First-principles data

With DFT (PBEsol), we obtain for wurtzite Si0.5Ge0.5 (P63mc) a total-energy difference E − E_Cm of 5.74 meV per atom.

With HSE06 hybrid DFT, we obtain for a sheet of ScGe2SbS5 a calculated energy band gap of 1.18 eV.

With DFT (PBE), we obtain for Ga4Al2P3Sb3 (P-4m2) (P-4m2 order with 22% unlike pairs) a relative energy vs. the P-4m2 ordering with 44% heteroatomic pairs of -1.265 meV per atom.

Calculations on tetragonal Ta-Mo compound Ta3Mo (P4/mmm) ((001) plane strained biaxially by -0.75%) with DFT-LDA yield a calculated energy band gap of 0.00 eV.

Calculations on tetragonal CeNi2SiGe (I4mm) with SevenNet-l3i5 (machine-learned potential) yield an atomic volume of 16.1 Å^3/atom.

With PET-OMat-S (machine-learned potential), we obtain for trigonal W-Ta compound W2Ta (P-3m1) (at the lattice parameters of W2Mo) a lowest optical-branch frequency at the BZ center (negative for an imaginary mode) of 150.8 1/cm.

With DFT (PBEsol), we obtain for orthorhombic W-Ag compound W6Ag (Fmmm) (ε_biax = +1.6% in the (100) plane, all other strains zero) a calculated energy band gap of 0.00 eV.

Calculations on PtNiCu2 (C2/m) (at 3 GPa) with DFT (PBE) yield a density of states at the Fermi energy of 0.578 states/eV per atom and an average v_F of 4.663 10⁵ m/s.

With PBE+D3(BJ), we obtain for HgZnSiSe2S2 (P-4) (+3% biaxial strain in the (110) plane, other dimensions held) an orientationally averaged effective hole mass (harmonic average) of 0.633 m0.

With DFT (PBEsol), we obtain for orthorhombic Al3Ga3N4As2 (Amm2) (external pressure of 10 GPa) an electronic DOS in a window of about ±0.4 eV centered on the Fermi energy of 0.204 states/eV per atom.

With Tersoff (force field), we obtain for β-quartz silicon(IV) oxide ((10-10) plane strained biaxially by -1.2%) an atomic volume of 14.1 Å^3/atom. Measurements on unstrained SiO2 (P6222) find a volume of 13.23 Å³/atom (diffraction).

Calculations on orthorhombic strontium zirconium tin oxide Sr3ZrSn2O9 (Pmm2) with DFT (PBEsol) yield a formation enthalpy of -2.63 eV per atom.

Calculations on VMnNiSi (F-43m) (at 16 GPa) with DFT (PBE) yield an atomic volume of 10.9 Å^3/atom.

Calculations on rhombohedral cesium dichloroiodate (R-3m) ([0001]–[1-100] shear strain: +4.5%) with r2SCAN meta-GGA (remark: without LO-TO splitting) yield a highest phonon wavenumber at q = 0 (without LO–TO splitting) of 261 1/cm.

With PBE+U, we obtain for cubic Gd-Ni-Al compound Gd3Ni6Al2 (Im-3m) an atomic volume of 16.4 Å^3/atom. When Gd3Ni6Al2 (Im-3m) is measured, the volume is 16.43 Å³/atom (diffraction).

With DFT (PBE), we obtain for monoclinic PtNiGeSi (Pm) (external pressure of 15 GPa) an atomic volume of 13.4 Å^3/atom.

With PET-OMat-S+D3(BJ) (machine-learned potential), we obtain for t-hafnium(IV) oxide (external pressure of 6 GPa) an atomic volume of 10.7 Å^3/atom. In the lab, HfO2 (P21/c) at ambient pressure shows a volume of 11.53 Å³/atom (diffraction).

Calculations on cubic ordered Zn0.25Cd0.75O (P-43m) (uniaxial [001] strain of +2.25%, laterally clamped) with DFT (PBE) yield an elastic strain energy of 2.565 meV per atom and an applied uniaxial stress (σ > 0 for tension) of 2.520 GPa.

Calculations on cubic ordered Sc0.75In0.25N (Pm-3m) (external pressure of 10 GPa) with r2SCAN meta-GGA yield a lowest optical-branch frequency at the BZ center (negative for an imaginary mode) of 171.1 1/cm.

With LAK, we obtain for cubic indium(II) telluride (Fm-3m) (external pressure of 1 GPa) an electronic DOS in a window of about ±0.2 eV centered on the Fermi energy of 0.498 states/eV per atom.

With PBE0, we obtain for SnSiO4 (C2) a calculated minimum vertical band gap of 4.960 eV.

With HSE06 hybrid DFT, we obtain for tetragonal In3GaAs2P2 (P-4m2) a calculated minimum vertical band gap of 0.749 eV.

Calculations on monoclinic ordered Mg0.6Zn0.4O (C2/m) with DFT (PBE) (remark: doubtful) yield an orientationally averaged effective hole mass (harmonic average) of 0.996 m0.

Calculations on body-centered tetragonal indium metal with DFT (PBE) yield an atomic volume of 27.5 Å^3/atom. In experiments on it, the volume is 26.14 Å³/atom (diffraction).

Calculations on hexagonal ReSTe (P-6m2) (external pressure of 8 GPa) with PBE+D3(BJ) yield an atomic volume of 18.0 Å^3/atom. As measured, ReSTe (F-43m) at ambient pressure has a volume of 21.19 Å³/atom (diffraction).

With DFT (PBE), we obtain for monoclinic barium metatitanate (Pm) ((001) plane strained biaxially by +1.5%) an elastic strain energy of 2.437 meV per atom and a mean in-plane normal stress in the tension-positive convention of 1.317 GPa.

With revPBE, we obtain for hexagonal YSeH (P-6m2) ((0001) plane strained biaxially by +1.5%) an atomic volume of 17.4 Å^3/atom.

Calculations on orthorhombic Zr-Nb-Fe compound ZrNbFe2 (Amm2) with r2SCAN meta-GGA yield an electronic DOS in a window of about ±0.2 eV centered on the Fermi energy of 1.011 states/eV per atom and an average v_F of 2.470 10⁵ m/s.

Calculations on monoclinic zirconium titanium nitride ZrTi5N6 (C2/m) ((001) plane strained biaxially by -3%) with DFT (PBE) yield an electronic DOS in a window of about ±0.4 eV centered on the Fermi energy of 0.392 states/eV per atom, an elastic strain energy of 35.49 meV per atom and a mean in-plane normal stress in the tension-positive convention of -19.85 GPa.

With DFT (PBE), we obtain for cubic zirconium(III) nitride (F-43m) an electronic DOS in a window of about ±0.2 eV centered on the Fermi energy of 0.354 states/eV per atom and an average v_F of 6.603 10⁵ m/s.

Calculations on rhombohedral SnSi4C3Ge2 (R3m) (external pressure of 2 GPa) with DFT-LDA yield a volume change of -1.527 %.

Calculations on alpha-selenium(I) bromide (external pressure of 6 GPa) with GW (G0W0@PBE) yield a calculated energy band gap of 0.85 eV.